DFT results

Q: What does DD-PBE0 give for B-site Zn in RaB₂PbO₆ (R3̄) (substituted fraction x = 1/8) (remark: doubtful: the run may have ended in a false, metastable or unconverged electronic or spin state)?
A: The calculated widest gap near the Fermi level is 2.608 eV and the calculated gap between filled and empty levels is 0.000 eV.

Task: estimate the HSE06 result for Sc on the Mo site (ScMo) in tetragonal strontium molybdate(VI) (1/4 substitution).
Answer: calculated widest gap near the Fermi level 2.342 eV, calculated gap between filled and empty levels 0.957 eV, net spin moment of the cell 3 μB and largest spin moment on one atom 0.649 μB

Task: estimate the DSH result for As substituting for Si in SiN2 (Pa-3) (1 in 8) (remark: doubtful: a hybrid seldom loses a moment, so this one has probably kept a false state from its start).
Answer: calculated widest gap near the Fermi level 2.883 eV, calculated gap between filled and empty levels 0.000 eV, net spin moment of the cell 0.111 μB and largest spin moment on one atom 0.023 μB

Task: estimate the PBE0 result for Ga2 S2 Te1 (I4_1md).
Answer: calculated widest gap near the Fermi level 3.754 eV and calculated gap between filled and empty levels 3.754 eV

Q: What does DD-RSH-CAM give for Te substituting for S (site 1 of 3) in BeLa3AlS7 (P63) (1 in 28)?
A: The calculated widest gap near the Fermi level is 3.053 eV and the calculated gap between filled and empty levels is 3.053 eV.

Task: estimate the HSE06 result for S on the Cl site (SCl) (site 1 of 2) in ordered RbCl0.75Br0.25 (I4/mmm) (1/15 substitution).
Answer: calculated widest gap near the Fermi level 2.829 eV, calculated gap between filled and empty levels 1.893 eV and net spin moment of the cell 1 μB

Task: estimate the r2SCAN result for C6 Co1 Cs2 Li1 N6 (Fm-3m).
Answer: calculated widest gap near the Fermi level 4.804 eV and calculated gap between filled and empty levels 4.804 eV

Task: estimate the HSE06 result for a neutral O monovacancy (VO) (site 1 of 4) in Mg1 O7 Zn6 (Imm2) (calculated in a cell of 28 atoms).
Answer: calculated widest gap near the Fermi level 1.969 eV and calculated gap between filled and empty levels 1.969 eV

Task: estimate the HSE12 result for F on the O site (FO) (site 3 of 3) in I1 Na1 O6 Pb2 (P2_1/c) (1/24 substitution).
Answer: calculated widest gap near the Fermi level 2.171 eV, calculated gap between filled and empty levels 2.171 eV, net spin moment of the cell 1 μB and largest spin moment on one atom 0.192 μB

Q: What does SCAN+rVV10 give for Pd on the Ge site (PdGe) in rutile germanium oxide (1/16 substitution)?
A: The calculated widest gap near the Fermi level is 2.183 eV and the calculated gap between filled and empty levels is 2.183 eV.
Experiment gives undoped GeO2 (rutile, P42/mnm) a band gap of 4.68 eV.

Task: estimate the r2SCAN result for a neutral Rb monovacancy (v_Rb) in F6 Mn1 Rb2 V1 (Fm-3m) (calculated in a cell of 30 atoms).
Answer: calculated widest gap near the Fermi level 2.385 eV and calculated gap between filled and empty levels 0.000 eV

Task: estimate the LDA result for a neutral Sn monovacancy (VSn) in N4 Sc2 Sn1 Zn1 (Pm) (calculated in a cell of 32 atoms) (remark: doubtful: the moment doesn't fit the electron count, so bands are partly filled on this k-mesh).
Answer: calculated widest gap near the Fermi level 1.248 eV and calculated gap between filled and empty levels 0.000 eV

Q: What does r²SCAN+rVV10 give for Ag1 O1 Se1 Y1 (R-3m)?
A: The calculated widest gap near the Fermi level is 1.043 eV and the calculated gap between filled and empty levels is 1.043 eV.

Q: What does vdW-DF-C09 give for a neutral S vacancy (site 5 of 5) in Sn2Pt2S7Te (Cm) (24-atom cell)?
A: The calculated widest gap near the Fermi level is 0.228 eV and the calculated gap between filled and empty levels is 0.228 eV.

Task: estimate the HSE06 result for NiCdF6 (R-3).
Answer: calculated widest gap near the Fermi level 3.785 eV and calculated gap between filled and empty levels 3.785 eV

Task: estimate the DD-r²SCANH result for a neutral O monovacancy (VO) (4-fold site) in caesium diuranate (C2/m) (calculated in a cell of 33 atoms) (remark: doubtful).
Answer: calculated widest gap near the Fermi level 2.320 eV

Q: What does r²SCAN0 give for Al1 Ga3 N3 P1 (Pm)?
A: The calculated widest gap near the Fermi level is 1.673 eV and the calculated gap between filled and empty levels is 1.673 eV.

Q: What does HISS give for C12 Mg7 Re1 (Cm) (long dopant–dopant distance)?
A: The calculated widest gap near the Fermi level is 0.287 eV and the calculated gap between filled and empty levels is 0.000 eV.

Task: estimate the r²SCAN+D3(BJ) result for neutral Kr at an interstitial site (Kr_i) in zincblende lithium bromide (calculated in a cell of 54 atoms).
Answer: calculated widest gap near the Fermi level 4.792 eV and calculated gap between filled and empty levels 4.792 eV
Measurements on undoped LiBr (rock salt, Fm-3m) find a band gap of 7.6 eV (mostly low-temperature values).

Task: estimate the HSE06 result for a neutral Se monovacancy (VSe) (site 5 of 6) in Cd2 Mg1 Se6 Zn3 (P3m1) (calculated in a cell of 36 atoms).
Answer: calculated widest gap near the Fermi level 1.831 eV and calculated gap between filled and empty levels 1.831 eV

Q: What does CAM-B3LYP give for dizinc stannate (Cmmm)?
A: The calculated widest gap near the Fermi level is 5.588 eV and the calculated gap between filled and empty levels is 5.588 eV.

Q: What does DD-r²SCANH give for Bi substituting for Te (site 2 of 2) in CaIn2Te4 (Cccm) (1 in 16)?
A: The calculated widest gap near the Fermi level is 1.037 eV, the calculated gap between filled and empty levels is 1.037 eV, the net spin moment of the cell is 1 μB and the largest spin moment on one atom is 0.371 μB.

Task: estimate the LDA result for orthorhombic magnesium germanium nitride (Pna2_1).
Answer: calculated widest gap near the Fermi level 2.863 eV and calculated gap between filled and empty levels 2.863 eV
As measured, MgGeN2 (Pna21) has a band gap of 4.28 eV (film, optical transmittance).

Q: What does HSE06 give for Te on the As site (TeAs) in chalcopyrite BeGeAs2 (1/20 substitution)?
A: The calculated widest gap near the Fermi level is 1.174 eV and the calculated gap between filled and empty levels is 0.000 eV.

Q: What does LDA give for ordered Cd0.5Zn0.5Se (C2)?
A: The calculated widest gap near the Fermi level is 0.546 eV and the calculated gap between filled and empty levels is 0.546 eV.
When Cd0.5Zn0.5Se (alloy, F-43m) is measured, the band gap is 2.1 eV (experimental value quoted from Adachi's 2009 compilation).

Task: estimate the r2SCAN result for Sc substituting for La in fergusonite LaNbO4 (C2/c) (25% Sc).
Answer: calculated widest gap near the Fermi level 4.000 eV and calculated gap between filled and empty levels 4.000 eV
Measurements on undoped LaNbO4 (monoclinic fergusonite, C2/c) find a band gap of 4.35 eV (powder, UV-vis diffuse reflectance).

Q: What does r2SCAN give for As on the Sn site (AsSn) (site 1 of 2) in Cs1 Mg1 Rb1 Sn1 (Amm2) (1/8 substitution)?
A: The calculated widest gap near the Fermi level is 0.309 eV and the calculated gap between filled and empty levels is 0.000 eV.

Q: What does HISS give for ordered Cd0.25Hg0.75Se (Pmn2_1)?
A: The calculated widest gap near the Fermi level is 0.653 eV and the calculated gap between filled and empty levels is 0.653 eV.

Q: What does evGW0@r²SCAN give for O8 Pb1 Zr3 (I-42m)?
A: The calculated widest gap near the Fermi level is 3.662 eV and the calculated gap between filled and empty levels is 3.662 eV.

Q: What does DSH give for CsK2Sb (Fm-3m)?
A: The calculated widest gap near the Fermi level is 1.825 eV and the calculated gap between filled and empty levels is 1.825 eV.
As measured, it has a band gap of 1.0 eV (cubic, p-type photocathode).

Task: estimate the HSE06 result for a neutral F vacancy (2-fold site) in Ra2MgF6 (I4/mmm) (45-atom cell).
Answer: calculated widest gap near the Fermi level 5.580 eV, calculated gap between filled and empty levels 1.802 eV, net spin moment of the cell 1 μB and largest spin moment on one atom 0.027 μB

Q: What does HSE06+D3(BJ) give for CuC2N3 (Cmcm)?
A: The calculated widest gap near the Fermi level is 3.442 eV and the calculated gap between filled and empty levels is 3.442 eV.